Simulation summary

CaRh2 [Fd-3m], at 5 GPa by DFT (PBE) (remark: without LO-TO splitting) → highest phonon wavenumber at q = 0 (without LO–TO splitting) 275 cm^-1
PtGe2 [Pnnm] by DFT-LDA → electronic density of states near the Fermi level (within about 0.2 eV) 0.374 states/eV per atom
TaWCN [Cm] by PET-OMAD-S (machine-learned potential) → Voigt–Reuss–Hill shear modulus 231.3 GPa, Young's modulus (Voigt–Reuss–Hill average) 567.2 GPa, Poisson's ratio from the Hill-averaged bulk and shear moduli 0.226, polycrystalline longitudinal sound velocity 6.508 km s⁻¹, transverse sound velocity v_t of the polycrystalline aggregate 3.872 km s⁻¹, Debye temperature (elastic) 582.6 K
zinc-blende VN [F-43m] by DFT (PBE) (remark: not the ground state) → volume per atom 11.0 Å3/atom [experiment: VN (Fm-3m): volume 8.77 Å³/atom (diffraction)]
Ge2C3 [R-3m], constrained to the Si2C3 lattice by rev-vdW-DF2 → electronic density of states near the Fermi level (within about 0.2 eV) 0.152 states/eV per atom
Sr2FeNiO6 [P4/mmm] by AM05 (remark: doubtful: it includes the strain energy of another functional's geometry) → enthalpy of formation -1.74 eV/atom
Ni4FeRu3 [R-3m], at 2.5 GPa by DFT (PBEsol) → calculated energy band gap 0.00 eV
TaCrN2 [P-6] by MACE-MPA-0 (machine-learned potential) → Voigt–Reuss–Hill shear modulus 56.19 GPa, Young's modulus (Voigt–Reuss–Hill average) 156.5 GPa, second-order elastic constant C11 271.2 GPa, second-order elastic constant C12 226.2 GPa, second-order elastic constant C13 187.8 GPa, second-order elastic constant C33 479.4 GPa
Li2CdSnS4 [Pmn21], +1.5% biaxial strain in the (010) plane by DFT (PBE) → calculated smallest direct gap 1.847 eV [experiment: unstrained Li2CdSnS4 (Pmn21): optical gap 3.26 eV (diffuse-reflectance spectroscopy)]
CdSnMgO3 [Pmm2] by PET-OMat-S (machine-learned potential) → volume per atom 18.2 Å3/atom
Nb3VS8 [Pmm2] by PBE+D3(BJ) → crystallographic density D_x 4.443 g cm⁻³, average nearest-neighbor distance 2.428 Å, cell length a 3.273 Å, unit-cell edge length b 11.81 Å, unit-cell edge length c 5.664 Å, mean Nb-site bond distance (CN = 6) 2.459 Å
Ba3FeO4F [I4/mcm] by PBE+U → highest spin moment of any atom 4.140 Bohr magnetons